Simulation summary

compound & symmetry & case & theory & remark & cell volume per atom [Å3/atom] & experiment \\
\hline
Ca$_{3}$SrCl$_{4}$Br$_{4}$ & Cm & - & optB88-vdW & - & 29.2 & - \\
NiCu$_{3}$La$_{6}$ & Amm2 & +1% axial strain in the [010] direction & HSE12s+SOC & - & 27.8 & - \\
SnGaK & P6$_{3}$/mmc & - & BEEF-vdW & - & 35.5 & - \\
Hg3ZnS4 & I-42m & - & hybrid DFT (HSE06) & - & 24.4 & - \\
SnAu$_{3}$Ag & Cm & - & MACE-MPA-0 (machine-learned potential) & - & 19.3 & - \\
GeO$_{2}$ & Pna2$_{1}$ & - & DFT (r2SCAN) & doubtful: two programs disagree under PBEsol & 15.4 & GeO2 (P42/mnm): volume = 9.21 Å³/atom (diffraction) \\
Sn$_{2}$Mg$_{2}$SSe$_{3}$ & Pmm2 & - & DFT (r2SCAN) & - & 23.7 & - \\
CaSr$_{2}$ & R-3m & - & AM05 & - & 49.1 & - \\
TiRhPdAg & Pmmm & - & DFT (PBEsol) & - & 14.7 & - \\
YLaCN$_{2}$O$_{2}$ & P3m1 & under an applied pressure of 15 GPa & DFT (PBEsol) & - & 13.5 & - \\
RhAl3 & Pm-3n & - & SCAN & - & 14.3 & - \\
NbRuZn & P63/mmc & - & DFT (PBEsol) & - & 14.7 & - \\
RhZrHf$_{2}$ & P4/mmm & +1.6% axial strain in the [110] direction & SG4 & - & 19.3 & - \\
AlAgNiZr & P-3m1 & - & EAM (force field) & - & 17.6 & - \\
ZnNiLa$_{2}$ & Amm2 & - & HISS & - & 26.4 & - \\
Hf3TiN4 & Pmm2 & - & PET-OMAD-S (machine-learned potential) & - & 10.9 & - \\
Pb$_{4}$STe$_{3}$ & C2/m & +0.75% axial strain in the [010] direction & DFT (PBEsol) & - & 31.4 & - \\
Li$_{2}$Sr$_{2}$AsPO$_{8}$ & Amm2 & - & DFT (PBEsol) & - & 13.5 & - \\
AlZn$_{3}$Ni$_{4}$ & I4/mmm & - & DFT-LDA & - & 11.2 & - \\
Cu$_{3}$Ni & I4/mmm & - & DFT (PBEsol) & - & 11.0 & - \\
Nb2VCuAu & I4mm & - & PET-OMAD-S (machine-learned potential) & - & 15.3 & - \\
AlCuMg & Cmcm & - & EAM (force field) & - & 17.4 & - \\
Mg2OS & Pmmn & -0.8% biaxial strain in the (001) plane & r2SCAN+D3(BJ) & - & 13.4 & - \\
Pt$_{2}$NiNb & Pmmn & - & DFT (r2SCAN) & - & 14.5 & - \\
TaZr$_{3}$C$_{2}$N$_{2}$ & R-3m & +3% biaxial strain parallel to (0001) & hybrid DFT (HSE06) & - & 12.4 & - \\
Y$_{2}$AsN & P4/mmm & - & vdW-DF2 & - & 21.3 & - \\
Zr$_{3}$Se$_{4}$TeS & Cm & - & r2SCAN+rVV10 & - & 26.4 & - \\
Ru$_{2}$YB$_{2}$ & I4/mmm & - & DFT (r2SCAN) & - & 14.8 & - \\
3R-TaS$_{2}$ & R3m & - & optPBE-vdW & - & 20.4 & TaS2 (Fmm2): volume = 35.06 Å³/atom (diffraction) \\
BiSr$_{2}$SbO$_{6}$ & R-3 & - & hybrid DFT (HSE06) & - & 14.7 & - \\
Al$_{5}$In$_{2}$As$_{5}$P$_{2}$ & R3m & - & PET-MAD-S 1.6 (machine-learned potential) & - & 23.7 & - \\
GeSn$_{3}$O$_{8}$ & Pmmm & - & DFT (r2SCAN) & - & 11.4 & - \\